Calculated properties

In the lab, bulk In (I4/mmm) shows a band gap of 0 eV (a metal, no gap). DFT (LDA) predicts that the (111) face of bcc In (8.6-Å-thick slab) has a theoretical band-gap energy of 0.00 eV.
In experiments on Fe2O3 (α), the band gap is 2.2 eV (n-type). DFT-PBEsol gives the (10-11) face of Fe2O3 (R-3c) (7.8-Å-thick slab) a theoretical band-gap energy of 0.00 eV.
DFT-PBE predicts that the (001) face of MoPt2 (Immm) (8.4-Å-thick slab) has a theoretical band-gap energy of 0.00 eV.
Experimentally, H2NiO2 (P-3m1) has an optical gap of 3.7 eV (approximate, p-type, discharged electrode material, optical absorption). r²SCAN+rVV10 predicts that a sheet of H2NiO2 (P-3m1) (3 layers) has a theoretical band-gap energy of 1.95 eV.
WC predicts that the (001) face of Fe4Co (I4/mmm) (21.1-Å-thick slab) has a theoretical band-gap energy of 0.00 eV.
DFT-PBE gives KLi2PS4 (I-42m) a theoretical band-gap energy of 2.46 eV.
PBE+D3(BJ) predicts that the (0001) face of In3Sr (P63/mmc) (7.5-Å-thick slab) has a theoretical band-gap energy of 0.00 eV.
DFT-PBEsol gives ordered Nb3Al0.5In0.5 (Pm-3) a theoretical band-gap energy of 0.00 eV.
PBE0@PBE gives SnGeO4 (Cmmm) a theoretical band-gap energy of 3.16 eV.
DFT-HSE06 gives the (010) face of GeSi2N4 (P21/m) (4.4-Å-thick slab) a theoretical band-gap energy of 1.75 eV.
Measurements on bulk LuVO4 (I41/amd) find a band gap of 3.76 eV (optical absorption). r²SCAN+rVV10 predicts that the (110) face of zircon-type LuVO4 (I41/amd) (5.0-Å-thick slab) has a theoretical band-gap energy of 3.43 eV.
Measurements on bulk Ga2O3 (α, corundum, R-3c) find a band gap of 5.1 eV. HSE06@PBE predicts that the (0001) surface of α-Ga2O3 (R-3c) (6.7 Å film) has a theoretical band-gap energy of 4.85 eV.